DFT results

Compound  Space group  Case  Method  Remark  Result  measured
rock salt PbSe  Fm-3m  -  PBE  -  theoretical Eg 0.4 eV  band gap = 0.27 eV (powder, diffuse reflectance)
HgMgTe2  R3m  -  LDA  -  theoretical smallest direct gap 0.160 eV  -
Ge7Si  C2/m  (001) surface, 8.0 Å film, hydrogen-capped  PBEsol  -  E_vac − E_CBM 3.4 eV  -
monoclinic AlTaO4  P2/c  -  PBEsol  -  V/N 10 A^3/atom  AlTaO4 (C2/m): volume = 11.73 Å³/atom (diffraction)
orthorhombic KMg2Zn2AsO3  Amm2  -  WC  -  conduction-band effective mass 0.08 m0  -
tetragonal CdAs2  I4122  silver dopant on a cadmium site, 1/8 substitution  rVV10  doubtful: it includes the strain energy of another functional's geometry  energy of substitution 0.9 eV  -
MoPt2-type VPt2  Immm  -  r2SCAN  doubtful: it includes the strain energy of another functional's geometry  formation energy per atom -0.6 eV/atom  formation enthalpy = -111.6 kJ/mol (direct synthesis calorimetry at 1473 K)
Ti  P6/mmm  Sc substituting for Ti (11-fold site), 5.56% Sc  TPSS  -  DOS near EF (about ±0.4 eV) 1.141 states/eV per atom  -
TiNbCN  R3m  (11-20) surface, 4.6 Å film  MACE-MPA-0 (machine-learned potential)  -  γ_surf 2.8 J m-2  -
alpha-cristobalite SiO2  P41212  (001) surface, 5.1 Å film  PBE  -  VBM depth below vacuum 7.6 eV  SiO2 (amorphous): ionisation energy = 9.4 eV
3R-MoS2  -  2D sheet, 5 layers thick  LDA  -  theoretical smallest direct gap 1.506 eV  -
HfZrTa2O8  Pm  neutral Ta vacancy (site 1 of 2), 24-atom cell  r2SCAN  -  DOS near EF (about ±0.4 eV) 0.301 states/eV per atom  -
orthorhombic ordered Zr0.5Ti0.5Si  Pmn21  (100) face, 3.7 Å thick film  r2SCAN  doubtful: it includes the strain energy of another functional's geometry  γ_surf 2.0 J m-2  -
cubic NaH  Fm-3m  (001) face, 7.2 Å thick film  rSCAN  doubtful: it includes the strain energy of another functional's geometry  γ_surf 0.2 J m-2  -
L10 PtFe  P4/mmm  (110) face, 7.6 Å thick film  PBEsol  -  WF 5.1 eV  -
LaAl3  -  slab cut parallel to the (0001) plane, t ≈ 9 Å, outermost Al atoms replaced with Au  LDA  -  theoretical Eg 0.0 eV  -